DFT results

compound	symmetry	case	functional	calculated lowest direct band-gap energy E_dir [eV]	measured
orthorhombic TiO2 (001) surface	Pnma	9.1 Å thick film	LAK	3.140	bulk TiO2 (anatase, I41/amd): smallest direct gap 3.98 eV (experiment quoted from earlier work)
trigonal ordered GaTe0.5Se0.5	P-3m1	2D slab, 2-layer slab	HSE	1.884	GaTe0.5Se0.5 (alloy, monoclinic, C2/m): band gap 1.8 eV (nanostructure, photoluminescence)
vacancy-ordered double perovskite Cs2PtBr6 (110) surface	-	3.8 Å thick film	BLYP	1.839	bulk Cs2PtBr6 (Fm-3m): optical gap 1.88 eV (powder)
ScHO2	Cmc21	sheet, 2 layers	rev-vdW-DF2	3.933	-
monoclinic GeBiSbTe4	P2_1/m	-	LDA	0.399	GeBiSbTe4 (trigonal, R-3m): band gap 0.2 eV
beta-CuGaO2 (100) surface	-	5.3 Å thick film	r²SCAN	0.662	bulk CuGaO2 (Pna21): band gap 1.47 eV (powder, diffuse reflectance absorption edge)
orthorhombic ordered Mg0.25Zn0.75O	Amm2	-	HSE06@PBE	2.994	Mg0.25Zn0.75O (alloy, wurtzite, P63mc): band gap 3.8 eV (film, 300 K, optical absorption)
NaCl-type SnSe (001) surface	-	12.0 Å thick film	HSE	1.078	bulk SnSe (orthorhombic (GeS-type, Pnma)): smallest direct gap 1.07 eV (single crystal, 20 K, photoreflectance)
orthorhombic ordered Ge0.5Si0.5O2 (100) surface	Pmn2_1	7.0 Å thick film	HSE06@PBE	2.840	-
cubic Cs2TeI6 (111) surface	Fm-3m	6.7 Å thick film	LDA	1.636	-
orthorhombic CsAuO (100) surface	Cmcm	8.7 Å thick film	HSE06@PBE	2.117	-
orthorhombic Sb2Se3	Pnma	2D slab, 2-layer slab	PBE0@PBE	1.950	bulk Sb2Se3 (orthorhombic, Pnma): smallest direct gap 1.17 eV (298 K)
rhombohedral InSbSTe2	R3m	2D slab, 1L	revPBE+D3	0.784	-
hexagonal Sr3AlN3 (0001) surface	P6_3/m	13.3 Å thick film	HSE06@PBE	1.548	-
orthorhombic ordered GeS0.5Se0.5	Pmc2_1	-	GLLB-SC	1.809	GeS0.5Se0.5 (alloy, Pnma): smallest direct gap 1.38 eV (polarised absorption and photoreflectance)
CdHgS2	P3m1	-	HSE06@PBE	1.029	-
MgZnO2	P3m1	(11-20) surface, 8.2 Å film	HSE06@PBE	3.792	MgZnO2 (alloy, P63mc): band gap 4.5 eV (film)
tetragonal ordered AlP0.2As0.8 (100) surface	I-4	8.9 Å thick film	HSE06@PBE	0.776	-
SbPO4	P21/m	(010) surface, 10.9 Å film	GGA-PBEsol	3.757	-
tetradymite-type Bi2Se2Te	-	2D slab, 3-layer slab	GGA-PBE	0.766	bulk Bi2Se2Te (alloy, R-3m): band gap 0.25 eV (ARPES at 10-80 K)
rhombohedral ZnSiN2	R3m	-	PBE+D3(BJ)	0.806	-
monoclinic Al3PAs2 (010) surface	Cc	17.9 Å thick film	HSE06@PBE	2.075	-
rhombohedral Mg2Pt3O8 (0001) surface	R-3m	9.7 Å thick film	HSE06@PBE	3.539	-
lonsdaleite (C)	P6_3/mmc	(10-10) surface, H-terminated 8.7 Å slab	non-SCC DFTB+LJ (tight binding)	7.927	bulk C (diamond, Fd-3m): smallest direct gap 7.12 eV (single crystal, 133 K, reflectance)